Calculated properties

crystal & symmetry & case & functional & remark & result & expt. \\
\hline
BeHgMg₂S₂Te₄Zn₂ & P1, no. 1 & - & PET-OMAD-S (machine-learned potential) & - & enthalpy of formation -0.62 eV/atom & - \\
MoGeSi & C2/c & - & DFT-r2SCAN & - & mean Mo-site bond distance (CN = 10) 2.678 angstrom & - \\
dreyerite (bismuth vanadate) & - & +1.6% biaxial strain in the (001) plane & DFT-PBEsol & without LO-TO splitting & highest Γ-point phonon frequency 849 cm-1 & unstrained BiVO4 (I41/amd): highest zone-centre phonon 858 cm⁻¹ (Raman) \\
ordered AlW₀.₅Mo₀.₅ & P4mm, no. 99 & - & DFT-HSE06 & - & enthalpy of formation -0.19 eV/atom & - \\
Ge₃LaRh & I4mm, no. 107 & - & optB88-vdW & - & electronic DOS in a window of about ±0.2 eV centered on the Fermi energy 0.318 states/eV per atom & - \\
manganese disulfide (MnS₂) & R3̄m, no. 166 & +2.4% biaxial strain in the (0001) plane & rVV10 & - & lowest q = 0 optical phonon frequency ν_opt (minus sign if imaginary) 240.0 cm-1 & - \\
AlCOY & P6₃mc, no. 186 & - & DFT-r2SCAN & - & lowest q = 0 optical phonon frequency ν_opt (minus sign if imaginary) 105.7 cm-1; average high-frequency dielectric constant 6.726; long-wavelength refractive index n∞ averaged over polarisation directions 2.594; double refraction (ne − no) -0.343 & - \\
InSSb₂ & P1̄, no. 2 & on the lattice of InSb2Se & DFT-PBEsol & - & lowest q = 0 optical phonon frequency ν_opt (minus sign if imaginary) 16.62 cm-1 & - \\